DFT results

| crystal | space group | case | functional | remark | result | experiment |
|---|---|---|---|---|---|---|
| SeTeW | - | nanosheet, both in-plane lattice constants changed by +2.4% | GLLB-SC | - | calculated band gap 1.40 eV | - |
| KRbAu2 | Fm-3m | -0.8% biaxial strain in the (001) plane | MACE-MPA-0 (machine-learned potential) | without LO-TO splitting | highest Γ-point phonon frequency 98 cm-1 | - |
| Pd6Ge2Si | P-6 | +0.75% shear strain between [0001] and [11-20] | GGA-PBEsol | - | density of states within about 0.2 eV of the Fermi energy 0.222 states/eV per atom | - |
| TaNbN2 (tantalum niobium nitride) | C2, monoclinic | (010) plane strained biaxially by +0.5% | PET-MAD-S 1.6 (machine-learned potential) | - | E_strain 0.909 meV atom⁻¹; average in-plane stress (tensile positive) 2.590 GPa | - |
| intermetallic Pt3Cd3Sn2 | Pmm2, orthorhombic | - | GGA-PBEsol | - | lattice parameter a 4.282 Å; unit-cell parameter b 6.039 Å; c-axis length 5.936 Å; D_calc 12.55 g/cm³; nearest-neighbor distance averaged over all atoms 2.791 Å | - |
| Ca3SrS | Pm-3m | - | PET-OMAD-S (machine-learned potential) | - | Voigt–Reuss–Hill shear modulus 12.29 GPa; E_Hill 31.39 GPa; C11 37.13 GPa; C12 16.69 GPa; C44 13.90 GPa | - |
| Bi2O2Te (bismuth oxytelluride) | I4/mmm, tetragonal | - | GGA-PBE | - | atomic volume 20.8 A^3/atom | - |
| AuCuO2 | R-3m | - | GGA-PBEsol | - | formation energy -0.07 eV/atom | - |
| BaSrHfTiO6 | P42/mmc | - | GGA-PBE | - | energy difference ΔE with respect to the F-43m ordered configuration 7.528 meV atom⁻¹ | - |
| FeB-type titanium monosilicide | - | (100) plane strained biaxially by +2% | GGA-PBEsol | - | atomic volume 14.8 A^3/atom | - |
| Mo4S3Se5 | P3m1, trigonal | P3m1 site ordering, fraction of unlike pairs = 15% | PET-MAD-S 1.6+D3(BJ) (machine-learned potential) | - | formation energy -0.86 eV/atom | - |
| MnZnO2 (manganese zinc oxide) | P3m1, trigonal | AFM, alternating (0001) planes | GGA-PBE | - | largest local magnetic moment (spin contribution) 4.256 μ_B | - |
| InAlO3 | R3c | - | GW (G₀W₀@PBE) | - | calculated Eg^dir 3.828 eV | - |
| Sb2Te3 (antimony tritelluride) | R-3m, rhombohedral | - | CHGNet 0.3.0+D3(BJ) (machine-learned potential) | - | atomic volume 31.6 A^3/atom | volume = 31.24 Å³/atom (diffraction) |
| Ag2LiPS4 | I-42m, tetragonal | - | LAK | - | hole effective mass mh* harmonically averaged over directions 1.058 m_e | - |
| PdNi3 | Cmmm | -0.5% uniaxial strain along [001] | GGA-PBE | - | density of states within about 0.2 eV of the Fermi energy 1.674 states/eV per atom; spin polarization P close to the Fermi level -80.08 %; largest local magnetic moment (spin contribution) 0.749 μ_B; E_strain 0.225 meV atom⁻¹; σ_uniaxial (tensile > 0) -1.055 GPa | - |
| Ga5InP2As4 | R3 | - | GGA-PBEsol | - | me* 0.06 m_e | - |
| Na2CuNbO4 (sodium copper niobium oxide) | P-6m2, hexagonal | - | AM05 | - | density of states within about 0.2 eV of the Fermi energy 0.207 states/eV per atom | - |
| intermetallic Li3Ag | Fm-3m, cubic | (001) plane strained biaxially by +1.6% | MACE-MPA-0 (machine-learned potential) | - | softest optical mode frequency at q = 0 (negative if unstable) 147.3 cm-1 | - |
| KLiZrN2 (potassium lithium zirconium nitride) | P-4m2, tetragonal | - | PET-OMat-S (machine-learned potential) | - | Voigt–Reuss–Hill shear modulus 23.78 GPa; E_Hill 62.49 GPa; C11 132.2 GPa; C12 57.25 GPa; C13 21.37 GPa; C33 74.07 GPa | - |
| In3GaO6 (indium gallium oxide) | R3, rhombohedral | sheared by +1.5% between the [11-20] and [0001] axes | GGA-PBE | - | calculated Eg^dir 1.246 eV | - |
| NdMn2Si2 | I4/mmm | - | LAK | - | density of states within about 0.2 eV of the Fermi energy 0.605 states/eV per atom; spin polarization P close to the Fermi level -34.70 %; largest local magnetic moment (spin contribution) 2.698 μ_B | ordered moment = 2.83 μB (for Nd, 1.6 K, neutron diffraction) |
| Al2AsP | R3m, rhombohedral | - | GGA-PBEsol | - | formation energy -0.50 eV/atom | - |
| Sc4InN5 (scandium indium nitride) | R-3m, rhombohedral | (0001) plane strained biaxially by +0.8% | GGA-PBE | - | calculated Eg^dir 1.474 eV | - |
| Mo2Nb2S5Se3 | P3m1, trigonal | - | rSCAN | doubtful | density of states within about 0.4 eV of the Fermi energy 0.357 states/eV per atom | - |
| As2Ga3N | P3m1, trigonal | +0.5% uniaxial deformation along [0001] | MACE-MPA-0 (machine-learned potential) | - | atomic volume 19.6 A^3/atom | - |
| intermetallic Mn2Co2PdNi3 | Pmm2, orthorhombic | - | PET-OMat-S (machine-learned potential) | - | Voigt–Reuss–Hill shear modulus 71.67 GPa; E_Hill 186.9 GPa; polycrystalline Poisson's ratio ν (Hill average) 0.304; longitudinal wave velocity of the polycrystalline aggregate 5.349 km/s; polycrystalline transverse sound velocity 2.839 km/s; θD^el 413.6 K | - |
| CsGaRe2O6 | P4/mmm | +3.38% shear strain between [100] and [001] | GGA-PBEsol | doubtful: the run may have ended in a false, metastable or unconverged electronic or spin state | spin polarization P close to the Fermi level -8.32 %; largest local magnetic moment (spin contribution) 0.030 μ_B | - |
| Cd4Zn2S5Te | P3m1 | - | r2SCAN+D3(BJ) | - | K0 62 GPa | - |
| NaMoSO | R3m | +2% biaxial strain in the (0001) plane | GGA-PBEsol | - | atomic volume 13.7 A^3/atom | - |
| BrCl2Lu2P | P2/m, monoclinic | - | rev-vdW-DF2 | - | calculated Eg^dir 1.880 eV | - |
| Sr2Si (distrontium silicide) | Fm-3m, cubic | cell parameters taken from Ca2Si | GGA-PBE | - | K0 57 GPa | - |